Simulation summary

orthorhombic Co4PdNi (110) surface (Amm2), 5.4-Å-thick slab / HSE06 (remark: doubtful: the cells may be in different spin or electronic states, so their differences needn't come from the stated change) / total magnetic moment per atom: 1.6 μ_B/atom
monoclinic Mn2Zr3S8 (C2/m) / PBEsol / total magnetic moment per atom: 0.7 μ_B/atom
Y3Fe4Ga4 (I-43m), (001) surface, 7.3 Å film / HSE06 / total magnetic moment per atom: 0.9 μ_B/atom
trigonal BaRuV2O8 (10-10) surface (P-3m1), 4.8-Å-thick slab / HSE06 / total magnetic moment per atom: 0.2 μ_B/atom
hexagonal MnIr3 (P6_3/mmc) / r2SCAN (remark: not the ground state) / total magnetic moment per atom: 0.6 μ_B/atom
MnCo4Ni4, (100)-oriented slab, ≈11-Å-thick layer, indices in the ordered crystal's lattice basis / HSE06 / total magnetic moment per atom: 1.7 μ_B/atom
tetragonal EuFe2P2 (I4/mmm) / HSE06 / total magnetic moment per atom: 1.3 μ_B/atom [lab value: net moment = 1.34 μB/atom (roughly, at 2 K, by magnetisation, on a polycrystal)]
monoclinic Cr2Pd3Pt5 (Pm) / r2SCAN+SOC (remark: not the ground state) / total magnetic moment per atom: 0.6 μ_B/atom
orthorhombic CoPt3Ni3 (010) surface (Imm2), 9.0-Å-thick slab / LDA / total magnetic moment per atom: 0.7 μ_B/atom
FePt2, (10-10) film, about 13 Å thick, with Ru for the outermost Fe / LDA / total magnetic moment per atom: 0.8 μ_B/atom
tetragonal AmOCl (100) surface (P4/nmm), 9.9-Å-thick slab / PBEsol+U / total magnetic moment per atom: 2.0 μ_B/atom
rhombohedral Fe6Co (R-3m) / BEEF-vdW / total magnetic moment per atom: 2.3 μ_B/atom
tetragonal Fe5GaAl4 (101) surface (P4/mmm), 8.4-Å-thick slab / PBEsol / total magnetic moment per atom: 0.6 μ_B/atom
tetragonal U2Ni2Sn (100) surface (P4/mbm), 13.3-Å-thick slab / LDA / total magnetic moment per atom: 0.3 μ_B/atom
tetragonal LaMn2GeSi (100) surface (I4mm), 6.0-Å-thick slab / PBEsol / total magnetic moment per atom: 0.8 μ_B/atom
Fe2Pt2Ni5, (100) film, about 12 Å thick (on the ordered crystal's own axes), with Pd for the outermost Ni / r2SCAN / total magnetic moment per atom: 1.1 μ_B/atom
tetragonal Tl2MnCl2Br4 (I4/mmm) / r2SCAN+rVV10 / total magnetic moment per atom: 0.3 μ_B/atom
matlockite-type GdOCl / PBEsol / total magnetic moment per atom: 2.3 μ_B/atom
monoclinic RhCo3Ni2Al6 (001) surface (C2/m), 12.2-Å-thick slab / PBEsol / total magnetic moment per atom: 0.0 μ_B/atom
hexagonal Sr2CoCuP2 (P-6m2) / PBEsol (remark: doubtful) / total magnetic moment per atom: 0.0 μ_B/atom
monoclinic Co3Cu3Ni2 (P2/m) / HSE06 / total magnetic moment per atom: 0.9 μ_B/atom
CrRh2, (10-10)-oriented slab, around 12 angstroms thick, outermost rhodium swapped out for palladium / r2SCAN / total magnetic moment per atom: 0.7 μ_B/atom
MnSn2O2Cl2 (C2/m) / r2SCAN+rVV10 (remark: not the ground state) / total magnetic moment per atom: 0.7 μ_B/atom
rhombohedral Ta7Fe6 (10-11) surface (R-3m), 4.2-Å-thick slab / PBEsol / total magnetic moment per atom: 0.6 μ_B/atom
monoclinic FeIr2Ni8 (110) surface (C2/m), 3.4-Å-thick slab / r2SCAN / total magnetic moment per atom: 1.1 μ_B/atom
monoclinic Fe3CoPdNi (Pm) / GAM / total magnetic moment per atom: 1.9 μ_B/atom
trigonal SrFe2O6 (P-31m) / r2SCAN / total magnetic moment per atom: 0.7 μ_B/atom
VSnGe (P3212) / LDA / total magnetic moment per atom: 0.0 μ_B/atom
orthorhombic Mo2NbVSe8 (Pmm2) / rev-vdW-DF2 / total magnetic moment per atom: 0.0 μ_B/atom
cubic CrIrGa2 (110) surface (Fm-3m), 10.7-Å-thick slab / MS-B86bl / total magnetic moment per atom: 0.8 μ_B/atom
monoclinic CoPd2 (100) surface (C2/m), 19.4-Å-thick slab / PBEsol / total magnetic moment per atom: 0.9 μ_B/atom
MnBr2 (P63mc), sheet, 2 layers / rev-vdW-DF2 / total magnetic moment per atom: 1.7 μ_B/atom